Computed values

Formula	Symmetry	Case	Theory	Remark	Result	expt.
Gd3ScO	Pm-3m	-	SevenNet-0 (machine-learned potential)	not the ground state	volume 23.9 Å^3/atom	-
monoclinic NiPt5Cu4Ga2	C2/m, No. 12	at 4 GPa	MACE-MPA-0 (machine-learned potential)	without LO-TO splitting	highest Γ-point phonon frequency 231 cm-1	-
Pd6FeCoAg4	I4/mmm	-	PBEsol	not the ground state	mean density of states in a window of roughly ±0.4 eV centred on E_F 0.669 states/eV per atom; spin polarisation near the Fermi level -41.43 %; Hill-averaged shear modulus G_H 56.50 GPa; isotropic Young's modulus in the Voigt–Reuss–Hill (VRH) scheme 152.3 GPa; maximum zone-centre phonon frequency ω_max of the modelled cell 248.3 cm-1; highest spin moment of any atom 3.130 μ_B	-
trigonal NaInS2	P-3m1, No. 164	-	PET-OMat-S (machine-learned potential)	-	volume 21.8 Å^3/atom	NaInS2 (R-3m): volume 20.76 Å³/atom (diffraction)
tetragonal BiInO2S	P4mm, No. 99	on the lattice of BiGaO2S	r2SCAN+D3(BJ)	-	static dielectric constant ε_0 22.8	-
tetragonal CaIrN	P42/mmc, No. 131	-	HSE06	doubtful: it relaxed to a cell whose proportions differ from the given one's by over 8%	formation energy per atom -0.62 eV/atom	-
monoclinic Rb2LaBiTe3S	Pm, No. 6	-	HSE06	-	volume 37.9 Å^3/atom	-
Sr2MnSnO6	I4/m	-	SOGGA	-	highest spin moment of any atom 2.673 μ_B	-
orthorhombic Ta2NbWRu2	Cmmm, No. 65	+3% uniaxial strain along [001]	PBEsol	-	lowest q = 0 optical phonon frequency ν_opt (minus sign if imaginary) 99.63 cm-1	-
Zn7STe6	R-3m	-	optB88-vdW	doubtful: it includes the strain energy of another functional's geometry	formation energy per atom -0.17 eV/atom	-
tetragonal TiV5W2	I4/mmm, No. 139	-	PBEsol	-	mean density of states in a window of roughly ±0.2 eV centred on E_F 1.475 states/eV per atom; Hill-averaged shear modulus G_H 56.86 GPa; isotropic Young's modulus in the Voigt–Reuss–Hill (VRH) scheme 156.8 GPa; c11 318.5 GPa; c12 162.1 GPa; c13 163.0 GPa	-
rhombohedral LaScPS	R3m, No. 160	on the lattice of LaYPS	rMS-RPBEl	-	mean density of states in a window of roughly ±0.2 eV centred on E_F 0.411 states/eV per atom; mean Fermi velocity ⟨v_F⟩ 5.500 10⁵ m/s	-
monoclinic ordered In0.5Ga0.25Al0.25As0.75P0.25	Cm, No. 8	-2% biaxial strain in the (001) plane	HSE06	-	unit-cell parameter a 13.41 angstrom; lattice parameter b 4.045 angstrom; c 7.248 angstrom; mass density 4.976 g cm⁻³; mean distance to the closest neighbouring atom 2.445 angstrom; shortest In nearest-neighbour distance 2.524 angstrom	-
tetragonal ordered Mg0.25Zn0.75O	P-4m2, No. 115	+2% biaxial strain in the (001) plane	HSE06	-	calculated energy gap 2.88 eV	Mg0.25Zn0.75O (alloy, P63mc): band gap 3.83 eV (film, optical absorption)
orthorhombic ordered BaMgSe0.5S1.5	Pmm2, No. 25	+1% uniaxial strain along [001]	PBEsol	-	strain energy per atom 0.639 meV per atom; uniaxial stress (tension positive) 0.800 GPa	-
rhombohedral NbZrSnSe6	R3, No. 146	-	PET-MAD-S 1.6 (machine-learned potential)	doubtful: it includes the strain energy of another functional's geometry	formation energy per atom -0.94 eV/atom	-
tetragonal ZnRh2NiC	P4/mmm, No. 123	-	PBEsol+SOC	-	mean density of states in a window of roughly ±0.2 eV centred on E_F 0.265 states/eV per atom	-
monoclinic ordered BeSnP1.5As0.5	C2, No. 5	+2.4% biaxial strain in the (001) plane	r2SCAN	doubtful	mean high-frequency relative permittivity 10.37; orientationally averaged refractive index in the long-wavelength limit 3.220	-
orthorhombic CuIrGeS4	Imma, No. 74	-	HSE06	-	calculated lowest direct band-gap energy E_dir 1.425 eV	-
hexagonal PdInSn	P63mc, No. 186	-	r2SCAN	-	ρ_ph(300 K) in the ab plane 12.22 μΩ·cm; ρ_c (phonon-limited, 300 K) 20.50 μΩ·cm; electron-phonon coupling constant λ 0.500; electron mean free path (EMFP) at 300 K 8.939 nm	-
monoclinic AsNO	Cc, No. 9	-	PBEsol	-	volume 15.2 Å^3/atom	-
trigonal HfSnS2Te2	P3m1, No. 156	+3% uniaxial strain along [11-20], other dimensions held	SCAN	-	mean density of states in a window of roughly ±0.2 eV centred on E_F 0.174 states/eV per atom	-
orthorhombic GaAl2N3	Immm, No. 71	+0.75% biaxial strain in the (010) plane	HSE06	-	calculated energy gap 4.09 eV	GaAl2N3 (alloy, P63mc): band gap 4.87 eV (film, optical transmittance and reflectance)
orthorhombic ordered Al0.5Ga0.5P0.25As0.25Sb0.5	Amm2, No. 38	-	r2SCAN+D4	-	m_h* (harmonic average over directions) 0.177 m0; alloy formation enthalpy from the Amm2 parent compounds Ga4PAsSb2 and Al4PAsSb2 4.049 meV per atom	-
cubic Ba3MgO	Pm-3m, No. 221	-	r2SCAN	-	electron-phonon coupling constant λ 0.565; electron mean free path (EMFP) at 300 K 4.004 nm	-
orthorhombic SnHfO4	Pmmm, No. 47	on the lattice of SnGeO4	r2SCAN	without LO-TO splitting	highest Γ-point phonon frequency 966 cm-1	-
orthorhombic ordered W0.5Mo0.5O2	Cmmm, No. 65	-2.25% uniaxial strain along [001], other dimensions held	r2SCAN	-	mean density of states in a window of roughly ±0.2 eV centred on E_F 0.257 states/eV per atom; ħω_p (directional average) 4.061 eV; directionally averaged resistivity–mean free path product 16.98 10⁻¹⁶ Ω m²; uniaxial stress (tension positive) -11.96 GPa	-
triclinic LiTaO3	P-1, No. 2	-	r2SCAN+D3(BJ)	-	volume 12.0 Å^3/atom	LiTaO3 (R3c): volume 10.57 Å³/atom (293 K, diffraction)
tetragonal BaAu2O2	I41/amd, No. 141	-	r2SCAN	-	formation energy per atom -1.27 eV/atom	-
monoclinic Ba2RuCdO6	C2/m, No. 12	-	r2SCAN	-	magnetic moment per atom 0.20 μB/atom	-
monoclinic Pb2Sb2O7	C2/m, No. 12	on the lattice of Ca2Sb2O7	HSE06	without LO-TO splitting	highest Γ-point phonon frequency 915 cm-1	-
MgLaNi4	F-43m	-	vdW-DF2	-	volume 16.5 Å^3/atom	-